Formula & Symmetry & System & Method & Remark & Result & measured \\
\hline
tetragonal IrHf₂Si₂ & P4/mbm & - & anisotropic Eliashberg theory in r2SCAN & - & anisotropic Eliashberg Tc (r2SCAN) 0.1 K & - \\
orthorhombic IrScH₃ & Cmcm & - & DFT (PBEsol) & - & crystallographic density Dx 9.26 g/cm^3; D(EF) 0.12 per eV per atom & - \\
AgI & P-6m2 & - & r2SCAN+rVV10 & without LO-TO splitting & highest Γ-point phonon frequency 63 1/cm & AgI (P63mc): highest zone-centre phonon 112 cm⁻¹ (nanostructure, Raman scattering) \\
Fe3Rh2Sn & P-3m1 & - & r2SCAN+rVV10 & - & transport spin polarisation Pt 90 %; RMS Fermi velocity vF,rms 7.20 10⁵ m/s; ħω_p (minimum over directions) 3.86 eV; resistivity–mean free path product 16.7 10⁻¹⁶ Ω m²; minimum ρλ over the transport axes 14.7 10⁻¹⁶ Ω m²; ρ0λ along the worst transport axis 23.2 10⁻¹⁶ Ω m² & - \\
orthorhombic MgOHF & Pnma & - & r2SCAN+rVV10, at 0 K, by one route & - & spontaneous polarization 0.0 μC/cm² & - \\
tetragonal Zn₅Sb₂Br₄ & I4̄ & - & hybrid DFT (HSE06) & - & theoretical Eg^dir 2.67 eV & - \\
orthorhombic BiOF & Pnma & - & r2SCAN+rVV10 & - & average volume per atom 15.8 A^3/atom & BiOF (P4/nmm): volume 14.57 Å³/atom (diffraction) \\
monoclinic Al₂Tc₃Si₄ & C2 & - & DFT (r2SCAN) & - & enthalpy of formation -0.53 eV atom⁻¹ & - \\
rhombohedral ThGa₂SrO₆ & R3 & - & DFT (r2SCAN) & - & net magnetization 0.00 μB/atom & - \\
rhombohedral CrIn₃O₆ & R3 & - & r2SCAN+U & - & electron effective mass 0.28 m_e & - \\
CaCd(SeCN)4 & P-1 & gap: own, wavelength: 589, thickness: 500 & r2SCAN with independent particles and r2SCAN's gap, at long wavelengths & - & zero-frequency IPA refractive index n(0) 2.00; IPA birefringence Δn(0) in the static limit 0.592 & - \\
monoclinic KCN₂H & Cm & - & DFT (r2SCAN) & - & static relative permittivity 5.9 & - \\
monoclinic Ti₅Ca₆GeO₁₈ & P2₁/c & - & hybrid DFT (HSE06) & - & theoretical Eg 4.14 eV & - \\
tetragonal TlZr & P4/mmm & - & DFT (r2SCAN) & - & average volume per atom 22.5 A^3/atom & - \\
tetragonal Zn₈Ag₄Ca & I4/mmm & - & a learned potential, Reuss's bound at 300 K, on a structure that the potential relaxed and DFT didn't & - & Reuss-averaged bulk modulus BR at 300 K (ML potential) 74 GPa & - \\
monoclinic Ga₂GeS₄ & P2 & - & r2SCAN+rVV10 & - & electron effective mass 0.46 m_e & - \\
I-Cu2WS4 & I-42m & - & r2SCAN+D4 & - & electron effective mass 1.48 m_e & - \\
NaNb2O4Br3 & Cmm2 & - & DFT (r2SCAN) & - & crystallographic density Dx 3.85 g/cm^3; E_hull (compound itself excluded from the hull) 54 meV per atom; atomisation energy per atom 5.12 eV atom⁻¹ & - \\
orthorhombic RuScAs & Pnma & - & DFT (PBE) & - & average volume per atom 16.6 A^3/atom & - \\
tetragonal Ca₂Na & I4/mmm & - & DFT (PBEsol) & - & enthalpy of formation 0.04 eV atom⁻¹ & - \\
tetragonal ZnCs₂Sb₄ & I4̄2d & - & DFT (PBE) & - & crystallographic density Dx 4.95 g/cm^3; E_hull (compound itself excluded from the hull) 49 meV per atom; atomisation energy per atom 2.17 eV atom⁻¹ & - \\
BiPO4 & I41/amd & - & hybrid DFT (HSE06) & - & theoretical Eg^dir 6.03 eV & - \\
triclinic W₅Cu₆S₁₀I₆ & P1 & - & r2SCAN+rVV10 & - & net magnetization 0.00 μB/atom & - \\
monoclinic CaI₃SCN & P2₁ & - & r2SCAN+rVV10 & - & net magnetization 0.00 μB/atom & - \\
tetragonal ZnCuCaSi₂ & I4̄m2 & - & DFT (r2SCAN) & - & crystallographic density Dx 4.45 g/cm^3; E_hull (compound itself excluded from the hull) -20 meV per atom; atomisation energy per atom 3.77 eV atom⁻¹; D(EF) 0.20 per eV per atom & - \\
SnS & P213 & - & DFT (r2SCAN) & - & average volume per atom 27.6 A^3/atom & SnS (Pnma): volume 24.19 Å³/atom (diffraction) \\
cubic Tc₃HfB & Pm3̄m & - & DFT (r2SCAN) & - & crystallographic density Dx 11.09 g/cm^3; atomisation energy per atom 6.46 eV atom⁻¹; D(EF) 0.698 per eV per atom & - \\
cubic MoZr₇ & Im3̄m & - & DFT (PBE) & - & crystallographic density Dx 7.04 g/cm^3; E_hull (compound itself excluded from the hull) 140 meV per atom; atomisation energy per atom 6.10 eV atom⁻¹; D(EF) 1.70 per eV per atom & - \\
orthorhombic In₂La & Imma & - & anisotropic Eliashberg theory in PBEsol & - & superconducting transition temperature from anisotropic Eliashberg theory 0.4 K & - \\
rhombohedral Al₂SrAs₂ & R3̄m & temperature: 300, grain: 50 & DFT (r2SCAN) & - & lattice contribution to the thermal conductivity at 300 K, maximized over direction (Boltzmann equation, r2SCAN functional) 12.08 W m-1 K-1; direction-averaged phonon thermal conductivity of the isotopically pure crystal at 300 K from the Boltzmann transport equation with r2SCAN 11.34 W m-1 K-1; fractional four-phonon contribution to the inverse lifetime of heat-carrying phonons at 300 K from Boltzmann transport theory at the r2SCAN level 8 %; r2SCAN BTE mean free path Λ50 at 50% thermal conductivity accumulation at 300 K 38.2 nm; lattice thermal conductivity along the a axis at 300 K from the Boltzmann transport equation with r2SCAN 12.08 W m-1 K-1; b-axis κl at T = 300 K obtained by solving the BTE with the r²SCAN functional 12.08 W m-1 K-1 & - \\
Ca4AsCl5 & R-3m & - & an independent-particle absorption spectrum (r2SCAN, shifted to HSE06's gap) & - & Δn(589 nm) 0.017; refractive index n (λ = 589 nm) 2.00; theoretical optical absorption edge minus bandgap 0.00 eV & - \\
monoclinic SnRuCe & C2/m & - & isotropic Eliashberg theory in PBEsol & - & superconducting critical temperature Tc from the isotropic Eliashberg equations 0.0 K & - \\